Within PBE+D3(BJ), WMoSe3S (P3m1) is found to have a length of lattice vector a of 3.246 Å and a unit-cell parameter c of 12.59 Å.
In experiments on LiAg (CsCl type, Pm-3m), the density is 5.99 g/cm³. Within DFT-PBE, LiAg (R-3m) is found to have a length of lattice vector a of 4.492 Å, a unit-cell parameter c of 5.500 Å, a calculated density of 5.950 g/cm³, a ⟨dNN⟩ of 2.750 Å and a mean interatomic distance between lithium and its 8 nearest neighbouring atoms of 2.751 Å.
Sn(In) in InGa3Se3S (P3m1) (site fraction 1/4) was studied in PBE+D3(BJ), where its length of lattice vector a equals 3.796 Å, its unit-cell parameter c equals 15.96 Å, its avg. dopant–NN distance (4 neighbors) equals 2.692 Å and its volumetric strain based on volume per atom equals 0.507 %.
V substituting for Ti in TiNbCN (P3m1) (1 in 9) was studied in DFT (LDA), where its length of lattice vector a equals 2.981 Å, its unit-cell parameter c equals 5.182 Å, its avg. dopant–NN distance (6 neighbors) equals 2.105 Å and its volumetric strain based on volume per atom equals -0.561 %.
Experimentally, Fe3Pt (Pm-3m) has a = 3.73 Å (L1_2 cubic). Within DFT-PBE, L12-ordered Fe3Pt is found to have a length of lattice vector a of 3.746 Å, a calculated density of 11.46 g/cm³, a ⟨dNN⟩ of 2.649 Å and a shortest interatomic distance d_min of 2.649 Å.
Measurements on InBr (Cmcm) find a = 4.46, b = 12.39, c = 4.73 Å (diffraction, on the paper's own axes) and a density of 4.96 g/cm³ (orthorhombic). indium monobromide (Cmcm) was studied in DFT-PBEsol, where its length of lattice vector a equals 4.473 Å, its lattice constant b equals 12.03 Å, its unit-cell parameter c equals 4.498 Å, its calculated density equals 5.342 g/cm³, its ⟨dNN⟩ equals 2.989 Å and its shortest interatomic distance d_min equals 2.989 Å.
Within DFT-PBE, O substituting for N (site 4 of 6) in ZnAl6SnN8 (Pm) (1 in 16) is found to have a length of lattice vector a of 5.180 Å, a lattice constant b of 6.355 Å, a unit-cell parameter c of 5.579 Å, an avg. dopant–NN distance (4 neighbors) of 2.044 Å and a volumetric strain based on volume per atom of 0.655 %.
Ga(Si) in β-trisilicon tetranitride (site fraction 1/12) was studied in DFT (LDA), where its length of lattice vector a equals 7.643 Å, its unit-cell parameter c equals 2.915 Å, its avg. dopant–NN distance (4 neighbors) equals 1.859 Å and its volumetric strain based on volume per atom equals 2.122 %.
When PdSi (MnP type, Pnma) is measured, the density is 7.693 g/cm³ (X-ray density). Within DFT-PBE, PdSi (P213) is found to have a length of lattice vector a of 4.887 Å, a calculated density of 7.656 g/cm³, a ⟨dNN⟩ of 2.584 Å and a shortest interatomic distance d_min of 2.584 Å.
B(N) in Ti2AlN (P6_3/mmc) (site fraction 1/8) was studied in DFT-PBEsol, where its length of lattice vector a equals 2.987 Å, its unit-cell parameter c equals 13.53 Å, its avg. dopant–NN distance (6 neighbors) equals 2.116 Å and its volumetric strain based on volume per atom equals 1.548 %.
MnZn4Se5 (R3m) was studied in DFT-PBE, where its length of lattice vector a equals 4.076 Å and its unit-cell parameter c equals 50.01 Å.
Within DFT-PBEsol, Zn substituting for Ga in GaN (Cmc21) (under -1.2% of biaxial strain in the (11-20) plane, 1 in 16) is found to have a length of lattice vector a of 3.215 Å, a lattice constant b of 5.444 Å, a unit-cell parameter c of 5.121 Å, an avg. dopant–NN distance (4 neighbors) of 1.994 Å and a volumetric strain based on volume per atom of 0.220 %.